| formula | space group | theory | result | measured |
|---|---|---|---|---|
| NbVO4 | #12 | r²SCAN+U | mean spins with what they induce (V) 2 μB | - |
| LiTl2BiBr6 | #14 | r²SCAN+rVV10 | electrons per atom (filled shells, Tl 6s) 2.0; band centre from the valence band top (filled shells, Tl 6s) -3.23 eV; electrons per atom (filled shells, Tl 6p) 0.8; electrons per atom (filled shells, Bi 6s) 2.0; band centre from the valence band top (filled shells, Bi 6s) -9.49 eV; electrons per atom (filled shells, Bi 6p) 2.0 | - |
| Hf2ZrNi4Ge4 | #71 | r²SCAN | quadrupole coupling size (Zr) 6.30 MHz; highest NQR line (Zr) 1.88 MHz; field gradient Vzz (Ni) 0.87 ×10²¹ V/m²; field gradient's asymmetry (Ni) 0.43; quadrupole coupling size (Ni) 3.40 MHz; highest NQR line (Ni) 1.75 MHz | - |
| Zr2In3 | #83 | r²SCAN | shear modulus 54.5 GPa; Young's modulus 137 GPa; Poisson ratio 0.26; density 7.90 g/cm³; hydrostatic bulk modulus 93.6 GPa; universal anisotropy index 0.36 | - |
| RbNi(CO3)2 | #15 | r²SCAN+U | field gradient Vzz (Rb) 5.68 ×10²¹ V/m²; field gradient's asymmetry (Rb) 0.12; quadrupole coupling size (Rb) 18.3 MHz; highest NQR line (Rb) 9.19 MHz; field gradient Vzz (Ni) -4.20 ×10²¹ V/m²; field gradient's asymmetry (Ni) 0.04 | - |
| Sc4Co2NiGa | #166 | r²SCAN | colour CIELAB (L*) 73; colour CIELAB (a*) -1; colour CIELAB (b*) 3; colour CIELAB (C*) 3 | - |
| K3TiF6 | #2 | r²SCAN+U | mean Bader charge (K) 0.90 e; mean Bader charge (Ti) 2.19 e; mean Bader charge (F) -0.82 e | - |
| Cr(NH3)3Br3 | P-1 | r²SCAN+U+rVV10 | volume 12.2 Å³ per atom | volume 12.55 Å³/atom (293 K, diffraction) |